DFT results

Within PET-OMat-S (machine-learned potential), InGa₄Al₃Sb₆As₂ (space group Pm, No. 6) is found to have a V/N of 29.1 Å^3/atom. Within PBE+D3(BJ), Bi₄Se₃SCl₄ (space group Pm, No. 6) is found to have a V/N of 27.1 Å^3/atom. Within DFT-PBEsol, Ga2PAs (space group P3m1) is found to have a V/N of 21.3 Å^3/atom. Within PET-OMat-S (machine-learned potential), HfZr₂Sn₃N₈ (space group C2/m, No. 12) is found to have a V/N of 13.7 Å^3/atom. Measurements on ZnTe (F-43m) find a volume of 28.22 Å³/atom (diffraction). ZnTe (space group F4̄3m, No. 216) was studied in bond-order (force field), where its V/N equals 27.4 Å^3/atom. As measured, AgBr (Fm-3m) has a volume of 24.07 Å³/atom (diffraction). Within DFT-r2SCAN, bromargyrite (AgBr) is found to have a V/N of 24.2 Å^3/atom. Within DFT-PBE, ordered Sc₀.₆Ga₀.₄N (space group I4/mmm, No. 139) is found to have a V/N of 10.9 Å^3/atom. Within MEAM (force field), FeCo₃ (space group C2/c, No. 15) is found to have a V/N of 11.3 Å^3/atom.